{"formula": "Mn₂Sb₂Te₅", "sg": "P-3m1, #164", "case": "+3% [1-100]/[0001] shear strain", "xc": "r2SCAN", "density of states within about 0.2 eV of the Fermi level [states/eV per atom]": 0.020, "spin polarisation near the Fermi level [%]": 21.99, "largest spin moment on one atom [μB]": 4.385}
{"formula": "Nb₅TaP₆", "sg": "Pmm2, #25", "xc": "PBEsol", "formation energy [eV/atom]": -1.08}
{"formula": "AlCu₂Ni", "sg": "F-43m, #216", "case": "at 6 GPa", "xc": "PBEsol", "volume [Å³/atom]": 11.2}
{"formula": "SnZrS₄", "case": "isolated sheet, isotropic in-plane strain of -0.5%", "xc": "HSE06@PBE", "computed smallest direct gap [eV]": 1.803}
{"formula": "RhPt2", "sg": "P-3m1", "case": "+0.75% biaxial strain in the (0001) plane", "xc": "r2SCAN", "density of states within about 0.2 eV of the Fermi level [states/eV per atom]": 1.821, "mean Fermi velocity [10⁵ m/s]": 3.633}
{"formula": "zinc-blende AgCl", "case": "+2% uniaxial strain parallel to [110]", "xc": "PBE", "remark": "without LO-TO splitting", "highest zone-center phonon [cm-1]": 125, "experiment": "unstrained AgCl (Fm-3m): highest zone-centre phonon = 119 cm⁻¹ (25 K, far-infrared reflection)"}
{"formula": "MoWTe₄", "sg": "Pm, #6", "case": "biaxially strained by +2% in the (001) plane", "xc": "PBE+D3(BJ)", "lattice constant a [Å]": 6.423, "lattice constant b [Å]": 3.545, "lattice constant c [Å]": 13.07, "density [g/cm³]": 8.836, "mean distance to the nearest neighbour [Å]": 2.736, "shortest distance from Te to its first shell of neighbours [Å]": 2.692}
{"formula": "cubic BiAuCa", "xc": "PBEsol", "remark": "without LO-TO splitting", "highest zone-center phonon [cm-1]": 179}
{"formula": "W4Hf3Si5", "sg": "Cm", "case": "-0.75% biaxial strain in the (001) plane", "xc": "PBE", "longest distance from Hf to its first shell of neighbours [Å]": 3.543, "strain normal to the (001) plane [%]": 0.587}
{"formula": "CsRbF2", "sg": "R-3m", "xc": "RPBE", "formation energy [eV/atom]": -2.55}
{"formula": "β-PtO₂", "sg": "Pnnm, #58", "case": "biaxially strained by -1.2% in the (001) plane", "xc": "r2SCAN", "lowest optical phonon at the zone centre (negative if imaginary) [cm⁻¹]": 178.9}
{"formula": "HfSiC₂", "sg": "P6₃mc, #186", "xc": "PBEsol", "volume [Å³/atom]": 13.0}
{"formula": "FeGa2Te4", "sg": "P-42m", "case": "+2% biaxial strain in the (001) plane, other dimensions held", "xc": "PBE", "magnetic moment [μB/atom]": 0.00}
{"formula": "InSb", "sg": "P-6m2, #187", "xc": "PBEsol", "density [g/cm³]": 7.556, "mean distance to the nearest neighbour [Å]": 3.303, "lattice constant a [Å]": 3.303, "lattice constant c [Å]": 5.503, "mean distance from the In site to its 12 nearest neighbours [Å]": 3.325, "experiment": "InSb (zincblende, F-43m): density = 5774 kg/m³ (300 K)"}
{"formula": "NaBa4Bi3O", "sg": "I4/mcm", "xc": "HSE06@PBE", "computed band gap [eV]": 0.87}
{"formula": "Hg₃SeTe₂", "sg": "P3m1, #156", "xc": "PBE", "formation energy [eV/atom]": -0.17}
{"formula": "BiSbSe₃", "case": "isolated sheet, +2% uniaxial strain along the shortest lattice vector, other dimensions fixed", "xc": "PBEsol", "energy relative to the unstrained cell [meV/atom]": 2.199, "uniaxial stress, positive in tension [N/m]": 1.340}
{"formula": "L12 AgPt₃", "case": "biaxially strained by +1.5% in the (110) plane", "xc": "PET-OMat-S (machine-learned potential)", "energy relative to the unstrained cell [meV/atom]": 6.399, "mean in-plane stress, positive in tension [GPa]": 4.269}
{"formula": "Ni₆Tb₂Ge₅", "sg": "I4/mmm, #139", "xc": "PBE", "remark": "4f levels left out", "computed gap between filled and empty bands at the mesh's k-points, which can be wider than the band gap (0 if under 0.1 eV) [eV]": 0.00}
{"formula": "LiNaS₂", "sg": "P3m1, #156", "case": "biaxially strained by -0.75% in the (0001) plane", "xc": "GW (G0W0 from PBE)", "computed smallest direct gap [eV]": 2.678}
{"formula": "AlN", "sg": "F-43m", "xc": "PBE+D3(BJ)", "computed band gap [eV]": 3.31, "experiment": "band gap = 5.34 eV (zinc blende, indirect)"}
{"formula": "NiSe", "sg": "P42/mmc", "case": "-3% uniaxial strain along [001]", "xc": "LDA", "computed band gap [eV]": 0.00}
{"formula": "Sn₃In₅Au₃Sb", "sg": "Amm2, #38", "case": "biaxially strained by -1.5% in the (001) plane", "xc": "PBEsol", "volume [Å³/atom]": 25.3}
{"formula": "cubic TiCaO₃", "sg": "Pm-3m, #221", "xc": "r2SCAN", "volume [Å³/atom]": 11.5, "experiment": "TiCaO3 (Pnma): volume = 11.17 Å³/atom (diffraction)"}